Simulation summary

HSEsol run on Al2SiTe in I-42d finished: mean atomic volume = 25.9 Å^3/atom
DFT-r2SCAN run on Ca3Ni6RuB2 in R-3m finished: mean atomic volume = 13.5 Å^3/atom
optB86b-vdW run on TlSbO3 in R-3, No. 148 finished: mean atomic volume = 17.8 Å^3/atom; vs lab value: TlSbO3 (P6322): volume = 17.40 Å³/atom (diffraction)
r²SCAN+rVV10 run on Mg3SeS2 in Immm, No. 71 finished: mean atomic volume = 18.4 Å^3/atom
DFT-r2SCAN run on TiW3 in Immm, No. 71 finished: mean atomic volume = 15.8 Å^3/atom
DFT-r2SCAN run on half-Heusler ZrCoSb in F-43m finished: mean atomic volume = 18.6 Å^3/atom
DFT-r2SCAN run on LiYMo2O8 in P-1, No. 2 finished: mean atomic volume = 13.0 Å^3/atom; vs lab value: volume = 13.00 Å³/atom (diffraction)
DFT-HSE06 run on AgScSe2 in P212121 finished: mean atomic volume = 22.4 Å^3/atom
r²SCAN+rVV10 run on Sr2MnS3 in Pnma, No. 62 finished: mean atomic volume = 23.7 Å^3/atom
DFT-r2SCAN run on Rb2Ce3O6 in C2/m, No. 12 finished: mean atomic volume = 20.5 Å^3/atom
r²SCAN+rVV10 run on CoAl6 in Cmcm, No. 63 finished: mean atomic volume = 14.6 Å^3/atom
DFT-HSE06 run on NbSiO4 in I4_1/amd, No. 141 finished: mean atomic volume = 10.6 Å^3/atom